With HSEsol, we obtain for a pair made of a vacant oxygen site and a gallium dopant on a tin site in rutile SnO2 [P42/mnm, tetragonal] (lowest-energy configuration for each charge state) (remark: its two charges lie on unlike sites or axes; not checked against measurements) a trap level E_t − E_v (+2/+1) of 0.01 eV, a pressure coefficient of the (+2/+1) charge transition level with respect to the valence band edge of -9 meV/GPa and a ∂(E_CBM − ε(+2/+1))/∂P of 63 meV/GPa. With PBEsol, we obtain for orthorhombic Hf0.5Zr0.5O2 (Pbcn, nonpolar) doped with 12.5 cation% Nb and 6.25 anion% N (cell and ions relaxed to zero stress, single Hf14Zr14Nb4O60N4 SQS cell) (remark: not checked against measurements) a total energy relative to the ferroelectric orthorhombic phase (Pca21) of 76.9 meV per formula unit. Calculations on the gas-phase dissociative electron attachment e⁻ + SeMe(SH) → SeMe + SH⁻ with r2SCAN-D4//ωB97X-D3(BJ) (remark: not checked against measurements) yield an E_th (thermochemical, 0 K) of 0.17 eV. Calculations on the reaction O-AlMe(OiPr)* + O3 → O-Al(OiPr)(CH2-OOOH)* (oxidant's insertion; following O-H* + AlMe2(OiPr) → O-AlMe(OiPr)* + CH4; the grafted Al is bonded to one O and one OH of the surface) on hydroxylated α-cristobalite SiO2(101) with 4.9 single silanols per nm² (surface cell area 1.63 nm²) with RPBE//r2SCAN+rVV10 (remark: not checked against measurements; one determinant describes ozone poorly) yield a surface reaction barrier from the adsorbed reactant, E_act of 0.68 eV, a transition-state energy relative to the separated reactants of 0.76 eV, a ΔE‡_rev of 1.77 eV and an overall activation energy, largest rise from any state to a later one of 0.76 eV. Calculations on a Ga atom (bonded to 5 O; 2.51 Å from the defect) at interstitial H (charge -1; as a hydroxyl; nearest metals Ga at 2.4 Å, Ga at 2.5 Å, Ga at 2.5 Å, Ga at 2.6 Å and Ga at 2.9 Å) in Ga2O3 (amorphous) with LAK on r2SCAN geometries (remark: such values missed their lab check; a learned potential made the glass; metals trap two of the electrons, and in HSE06 such forms are almost never as stable as charge +1) yield a nuclear quadrupole coupling constant C_Q of ⁷¹Ga of 7.1 MHz. Calculations on H randomly substituted for N in Ta2N [P-3m1, trigonal] (defect-to-lattice-site ratio 12.1:100, corresponding to 36% of the nitrogen positions) with PBEsol (remark: a cell changed shape, which a film might not allow) yield a minimum interatomic distance r_min for H-H pairs of 2.71 Å, a minimum H–N nearest-neighbor distance of 2.82 Å, a minimum H–Ta nearest-neighbor distance of 1.96 Å, a minimum interatomic distance r_min for N-N pairs of 2.94 Å, a minimum N–Ta nearest-neighbor distance of 2.08 Å and a minimum interatomic distance r_min for Ta-Ta pairs of 2.73 Å. Calculations on the elementary step CH3NH2* → CH2NH2* + H* at the Hf/N-terminated (100) surface of HfN with optB88-vdW//rev-vdW-DF2 (remark: not checked against measurements; the program warned about an electronic state) yield a reaction energy relative to isolated adsorbed species, without coadsorbate interactions of -0.23 eV. With r2SCAN+rVV10//rev-vdW-DF2 in VASP, we obtain for Cr3Si-type Mo3Si a formation energy of -0.3 eV atom⁻¹. In experiments on it, the formation enthalpy is -116.4 kJ/mol (298 K, Knudsen effusion). Calculations on the gas-phase dissociative ionization e⁻ + MoCl3(NCMe)2 → MoCl2(NCMe)2⁺ + Cl + 2 e⁻ (NCMe: acetonitrile) with ωB97M-V//ωB97X-D3(BJ) (remark: not checked against measurements) yield an E_th (thermochemical, 0 K) of 9.62 eV. With optB88-vdW//r2SCAN+rVV10, we obtain for diethyl disulfide adsorbed on TiN(100) (clean surface) (1.16 nm² surface unit cell) (remark: not checked against measurements) a molecular adsorption energy, E(surface + molecule) − E(surface) − E(molecule) of -1.09 eV. Calculations on a Zn atom (bonded to 4 O; 3.42 Å from the defect) at an O vacancy (charge 0; the missing O was bonded to 1 In, 2 Ga and 1 Zn; nearest metals Ga at 1.7 Å, Zn at 1.8 Å, In at 2.4 Å, Ga at 2.5 Å and Ga at 3.4 Å) in amorphous InGaZnO4 of low density (5.53 g/cm³) with LAK on r2SCAN geometries (remark: such values missed their lab check; a learned potential made the glass) yield a C_Q (e²qQ/h) of ⁶⁷Zn of 29.9 MHz. Calculations on 6H-CaAlSi (r²SCAN geometry) with PBEsol + Boltzmann transport with a constant mean free path (remark: not checked against measurements) yield a transverse Lorentz-force magnetoresistance Δρ/ρ (mean over three axes, B × MFP = 100 T nm) of 1.4 %, a transverse Lorentz-force magnetoresistance Δρ/ρ (mean over three axes, B × MFP = 1000 T nm) of 48 %, a longitudinal orbital magnetoresistance Δρ/ρ at Bℓ = 100 T nm, averaged over three axes of 0.36 % and a longitudinal orbital magnetoresistance Δρ/ρ at Bℓ = 1000 T nm, averaged over three axes of 8.6 %. With harmonic transition-state theory on rev-vdW-DF2, we obtain for the elementary step PF3* → PF2* + F* at the Al/Rh-terminated (110) surface of RhAl (remark: this method missed its lab check on barriers) a log₁₀ of the forward rate constant k_f (s⁻¹) at 200 °C of 3.8, a log₁₀ of the forward rate constant k_f (s⁻¹) at 300 °C of 5.5, a log₁₀ of the forward rate constant k_f (s⁻¹) at 400 °C of 6.7, a lg(k_rev/s⁻¹) at 300 °C, site-normalised, unit coverages of 2.9 and a log10 of the probability of reaction per surface impingement from the gas at 300 °C of 0.0. With DD-PBE0 on HSE06 geometries, we obtain for a pair made of the nitrogen self-interstitial and an aluminum dopant on a gallium site in hexagonal GaN (charge 0, spin 1/2, about C1 symmetry, nucleus: Ga with 4 N at 1.91 to 1.95 Å, 5.38 Å from the atom with the most spin) (remark: the isotropic part lacks core polarization) a ⁶⁹Ga isotropic hyperfine coupling of 8.78 MHz and an anisotropic part (A∥ − a_iso)/2 of the ⁶⁹Ga hyperfine interaction of 1.05 MHz. Calculations on gaseous GeCpMe3 (name: (cyclopentadienyl)trimethylgermane) with ωB97M-V//ωB97X-D3(BJ) (remark: not checked against measurements) yield a vertical ionization energy of 8.04 eV and an adiabatic IP of 7.62 eV. Calculations on gaseous Ta(NtBu)H (name: (tert-butylimido)hydridotantalum) with binary-encounter-Bethe (BEB) theory on Hartree-Fock orbitals with an ωB97M-V threshold (remark: not checked against measurements; Hartree-Fock's electronic state may differ from DFT's; a ground state's spin is unsure; spin-contaminated; lacks the spin-orbit correction) yield a total ionization cross section at an incident electron energy of 50 eV of 18.4 Å², a total ionization cross section at an incident electron energy of 70 eV of 19.1 Å², a total ionization cross section at an incident electron energy of 100 eV of 18.3 Å², a total ionization cross section at an incident electron energy of 200 eV of 14.2 Å², a total ionization cross section at an incident electron energy of 500 eV of 8.26 Å² and a total ionization cross section at an incident electron energy of 1000 eV of 4.99 Å². With PBE0-D3(BJ), we obtain for the gas-phase reaction Al(C2H5)2Cp → AlCp + CH3CH2CH2CH3 (remark: not checked against measurements) a molar enthalpy of reaction at 298 K of 19.7 kJ/mol and a molar reaction entropy at 298 K, 1 bar of 127 J/(mol K). With r2SCAN-D4/SMD//B3LYP-D4, we obtain for Si(CH3)(OH)2–OSiH3 + H3O⁺(aq) (Si–O acid hydrolysis, low-k OSG cluster model) (3 added explicit waters, c(etchant) = 1 mol/L, along the associative path) (remark: this method missed its lab check; probably too high, as the hydronium must stay beside the bond) a ΔG‡(25 °C, largest rise from reactants or any earlier minimum) of 85.2 kJ/mol and a log₁₀(k_TST/s⁻¹) per bond (25 °C, [etchant] = 1 M) of -2.1. Calculations on an O atom (bonded to 2 In, 1 Ga and 1 Zn; 3.09 Å from the defect) at an O vacancy (charge 0; the missing O was bonded to 3 In and 1 Ga; nearest metals In at 2.0 Å, In at 2.1 Å, In at 2.3 Å, Ga at 2.6 Å and In at 3.5 Å) in amorphous In-Ga-Zn oxide (In:Ga:Zn = 5:1:3) with LAK on r2SCAN geometries (remark: such values missed their lab check; a learned potential made the glass; it may ionize in a larger cell) yield a C_Q(¹⁷O) of 1.85 MHz. Calculations on the band of the bend of GeH bonded to three Ge (4 modes per cell) at the reacting site before the step Si2H6(g) → Si2H5* + H* (at two bonded surface atoms (bare Ge and bare Ge)) on Ge(110) with adsorbed H covering the rest of the surface (1.4 nm² supercell) with r2SCAN+rVV10 (remark: not checked against measurements; this method's intensities are noisy on Si and Ge, and weak ones by twofold or more) yield an infrared intensity I_⊥ (per cell, field perpendicular to the surface plane) of 1.2 km/mol. Calculations on CaCu2Ge2 [I4/mmm, tetragonal] (r²SCAN geometry) with LAK + Boltzmann transport with a constant mean free path (remark: the same calculation in r2SCAN missed its lab check) yield an ordinary R_H (B ∥ a, B → 0, 295 K) of 1.52 ×10⁻¹⁰ m³/C, a normal Hall coefficient at 295 K in a weak magnetic field parallel to c (negative for n-type conduction) of 0.105 ×10⁻¹⁰ m³/C and an orientationally averaged weak-field ordinary Hall coefficient at 295 K of 1.05 ×10⁻¹⁰ m³/C. Calculations on an arsenic dopant on an aluminum site in alpha-Al2O3 (charge -3, spin 1/2, about C1 symmetry, nucleus: Al with 6 O at 1.83 to 1.98 Å, 4.56 Å from the atom with the most spin) with DD-PBE0 on HSE06 geometries (remark: this charge is never the stable one; the isotropic part lacks core polarization) yield an isotropic hyperfine parameter a for ²⁷Al of 21.5 MHz and an axial part b of the aluminum-27 hyperfine interaction (A∥ = A_iso + 2b) of 1.27 MHz. Calculations on the reaction 1/2 Cl2(g) → Cl(surface) on initially bare Pd(110), after adsorbing 18.7 Cl per nm² (0.86 nm² cell) with rev-vdW-DF2//r2SCAN+rVV10 (remark: r2SCAN+rVV10 missed its lab check; a rebuilt layer, which a real surface needn't reach; its electronic state is in doubt; r2SCAN+rVV10's magnetism here may be an artefact) yield a mean energy change of the reaction on going from zero to this coverage of -1.17 eV and an average ΔE of reaction over the coverage range from 14.0 per nm² to the present coverage of -0.79 eV. Calculations on the reaction O-H* + HfI4 → O-HfI3* + HI at a full inhibitor layer of butanethiol (bound by BuSH + OH* → C4H9S* + H2O; 3.3 per nm²), less one molecule per cell, on amorphous HfO2 with 6.7 OH per nm² (1.19 nm² cell) with HSE06-D3(BJ)//r2SCAN+rVV10 (remark: not checked against measurements; one patch of a glass that a learned potential made; the separated products may be too high) yield a ΔE_r for non-interacting reactants going to non-interacting products of -0.76 eV.